Formula & Symmetry & System & Theory & Remark & Result & experiment \\
\hline
hexagonal Hf$_5$Sb$_3$Zn & No. 193 & neutral missing Hf atom (VHf) (7-fold site), 36-atom supercell, elemental reference states & r²SCAN & - & formation energy E$_f$ 1.47 eV & - \\
Ti2RuSi2 & P4/mbm & - & r²SCAN & - & lattice constant a 6.154 Å; cell length c 3.833 Å; density 5.788 g/cm3; average nearest-neighbour interatomic distance 2.453 Å; separation of the closest pair of atoms 2.381 Å & - \\
monoclinic F$_8$SiZn$_2$ & No. 12 & (100) slab, 8.7 Å thick film & HISS & - & conduction band minimum below the vacuum level 3.10 eV & - \\
rhombohedral GeN$_6$SiSr$_6$ & No. 146 & - & GGA-PBEsol & - & mixing enthalpy with respect to R$\bar{3}$ Sr$_3$GeN$_3$ and R$\bar{3}$ Sr$_3$SiN$_3$ -6.197 meV per atom & - \\
trigonal Mo$_5$N$_8$V$_3$ & No. 164 & neutral missing Mo atom (Va$_{Mo}$) (site 3 of 3), supercell size: 32 atoms & PBEsol+DMFT & - & largest local d moment surviving at long times in the paramagnet 0.290 μB; maximum short-time (τ = 0) d-shell moment 1.739 μB & - \\
hexagonal MoN$_3$W$_2$ & No. 187 & neutral missing Mo atom (VMo), 24-atom supercell, elemental reference states & r²SCAN & doubtful: it includes the strain energy of another functional's geometry & formation energy E$_f$ -1.61 eV & - \\
cubic potassium hexafluoroantimonate(V) & No. 225 & - & HSE06@PBE & - & calculated E$_{gap}$ 7.84 eV & - \\
tetragonal GeSc$_5$Te$_4$ & No. 87 & - & PET-MAD-S 1.6 (machine-learned potential) & - & lowest zone-centre optic mode frequency (negative when imaginary) 61.05 cm^-1 & - \\
tetragonal AgCaCu$_4$ & No. 119 & - & r²SCAN & - & electronic density of states near the Fermi level (within about 0.4 eV) 0.403 states/eV per atom; G$_{VRH}$ 31.98 GPa; Young's modulus E in the Hill approximation 86.71 GPa; C$_{11}$ 142.9 GPa; C$_{12}$ 78.63 GPa; C$_{13}$ 79.75 GPa & - \\
CuInGa3 & P21/m & - & HSE & doubtful: it includes the strain energy of another functional's geometry & E$_f$ -0.01 eV atom⁻¹ & - \\
monoclinic Ge$_2$PdPt$_7$Si$_6$ & No. 6 & - & r2SCAN+SOC & - & electronic density of states near the Fermi level (within about 0.4 eV) 0.254 states/eV per atom & - \\
monoclinic BrCaO & No. 12 & - & GGA-PBEsol & doubtful: it includes the strain energy of another functional's geometry & E$_f$ -2.13 eV atom⁻¹ & - \\
tetragonal Ge$_2$MnOS$_6$Sr$_2$ & No. 113 & - & DSH & not the ground state & calculated widest DOS gap near the Fermi level E$_F$ 4.200 eV; calculated energy gap between occupied and unoccupied states 4.200 eV; max. atomic spin moment m$_s$ 4.573 μB & band gap = 3.2 eV (powder, diffuse reflectance) \\
monoclinic Ca$_8$Cu$_3$Ni & No. 6 & - & GGA-PBEsol & - & mean atomic volume 28.8 A^3/atom & - \\
tetragonal Ga$_2$TiZr$_2$ & No. 127 & (100) slab, 10.5 Å thick film & HSE & doubtful: it includes the strain energy of another functional's geometry & γ$_{surf}$ 2.20 J/m2 & - \\
hexagonal AlB$_8$Nb$_2$Ta & No. 191 & W substituting for Ta (WTa), 1 out of 4 & AM05 & doubtful: it includes the strain energy of another functional's geometry & substitutional energy 1.69 eV & - \\
Hf$_3$PtS$_8$ & - & 2D form & GGA-PBEsol & - & ionisation energy 6.10 eV & - \\
1T-ZrS2 & P-3m1 & - & HISS+SOC & - & calculated E$_{gap}$ 2.04 eV & band gap = 1.82 eV \\
Pd3Zn2O8 & C2/m & (100) surface, 9.4 Å film & r²SCAN & - & conduction band minimum below the vacuum level 5.48 eV & - \\
trigonal FeH$_6$MgRb$_2$ & No. 164 & (11$\bar{2}$0) slab, 11.9 Å thick film & DFT-LDA & doubtful: it includes the strain energy of another functional's geometry & γ$_{surf}$ 0.36 J/m2 & - \\
Li4MgZnCd2As4 & I-42m & - & rVV10 & doubtful: it includes the strain energy of another functional's geometry & E$_f$ -0.53 eV atom⁻¹ & - \\
cubic BaBi$_3$ & No. 221 & (111) slab, 11.7 Å thick film & r2SCAN+rVV10 & - & work function φ 3.20 eV & - \\
orthorhombic Ag$_4$IrPt$_{11}$ & No. 38 & near pair & HSE & - & electronic density of states near the Fermi level (within about 0.4 eV) 0.580 states/eV per atom & - \\
orthorhombic MoSiTi & No. 62 & - & r2SCAN+D3(BJ)-ATM & - & electronic density of states near the Fermi level (within about 0.4 eV) 0.480 states/eV per atom & - \\
BaMg2AgIn & I4mm & neutral O interstitial, 45-atom cell & GGA-PBEsol & - & electronic density of states near the Fermi level (within about 0.4 eV) 0.654 states/eV per atom & - \\
monoclinic Ag$_2$Al$_7$SrY$_2$ & No. 12 & neutral Sr interstitial (Sr$_{i}$), 36-atom supercell, elemental reference states & HSE & doubtful: it includes the strain energy of another functional's geometry & formation energy E$_f$ 4.53 eV & - \\
hexagonal Fe$_3$NiZr$_2$ & No. 194 & neutral missing Ni atom (VNi), supercell size: 36 atoms & HSE & doubtful: the run may have ended in a false, metastable or unconverged electronic or spin state & electronic density of states near the Fermi level (within about 0.4 eV) 0.580 states/eV per atom; spin polarisation near the Fermi level 5.08 %; total spin moment per cell 1.028 μB; max. atomic spin moment m$_s$ 2.982 μB & - \\
orthorhombic CsK$_2$Lu$_4$O$_2$P$_4$Rb & No. 38 & - & MACE-MPA-0 (machine-learned potential) & - & shear sound speed (polycrystalline) 1.853 km/s; Debye temperature from elastic wave velocities 206.7 K & - \\
tetragonal Nb$_6$PdV & No. 139 & Cu substituting for Pd (Cu$_{Pd}$), 1 out of 4 & N12 & - & electronic density of states near the Fermi level (within about 0.4 eV) 1.103 states/eV per atom & - \\
monoclinic HgK$_2$Te$_2$ & No. 12 & (010) slab, 14.1 Å thick film & HISS & doubtful: it includes the strain energy of another functional's geometry & γ$_{surf}$ 0.11 J/m2 & - \\
monoclinic Al$_6$AuHf$_2$Ni$_2$Pt$_3$Zr$_4$ & No. 8 & - & GGA-PBEsol & - & electronic density of states near the Fermi level (within about 0.4 eV) 0.459 states/eV per atom & - \\
NbAu2 & Cmmm & - & BEEF-vdW & - & mean atomic volume 17.9 A^3/atom & NbAu2 (P6/mmm): volume = 16.89 Å³/atom (diffraction) \\